r2SCAN run on hexagonal CuTa4C3 (P63/mmc, hexagonal) finished: energy of formation = -0.50 eV/atom
r2SCAN run on Mg2ZnP2 (P3m1), (01-11) surface finished: surface energy = 0.60 J/m2
r2SCAN+U run on orthorhombic Fe3LaBaO7 (Cmm2, orthorhombic) finished: energy of formation = -2.41 eV/atom
HSE06 run on rhombohedral Ga3FeO6 (R3m, rhombohedral) finished: calculated band gap = 3.04 eV; vs experiment: Ga1.5Fe0.5O3 (alloy, C2/m): band gap = 2.78 eV (film, doped, optical transmission)